Benchmark for Hg2AlSbCl4 (Pbcn)

Volume. In the lab it is 28.80 Å³/atom (293 K, diffraction). Calculations give 28.91 Å³/atom with r2SCAN+rVV10.